Ba5(BO3)3F (Pnma): calculated and measured properties

Band gap. Calculations give 5.75 eV with B3LYP, 4.69 eV with r²SCAN+D4, 4.71 eV with r²SCAN+D3, 4.15 eV with LDA, 4.02 eV with PBE, 4.11 eV with PBEsol, 3.68 eV with vdW-DF2, 4.63 eV with r²SCAN, 4.19 eV with PBE+D3, 6.35 eV with PBE0, 4.36 eV with revPBE+D3, 4.59 eV with SCAN, 5.68 eV with HSE06 and 8.78 eV with CAM-B3LYP, on the r²SCAN structure. Experiment gives 5.42 eV (optical gap, orthorhombic, Sr5(BO3)3F type, single crystal, 80 K, optical absorption) and 5.3 eV (optical gap, orthorhombic, Sr5(BO3)3F type, single crystal, 300 K, optical absorption).

Volume. Calculations give 15.75 Å³/atom with HSEsol, 16.91 Å³/atom with BEEF-vdW, 17.28 Å³/atom with vdW-DF2, 17.44 Å³/atom with BLYP, 16.04 Å³/atom with r²SCAN0, 16.32 Å³/atom with HSE06, 16.69 Å³/atom with PBE, 16.32 Å³/atom with PBE0, 16.06 Å³/atom with rev-vdW-DF2, 15.86 Å³/atom with PBEsol, 15.2 Å³/atom with LDA, 16.21 Å³/atom with r²SCAN, 16.07 Å³/atom with SCAN and 16.14 Å³/atom with r²SCANh. Experiment gives 16.12 Å³/atom (293 K, diffraction).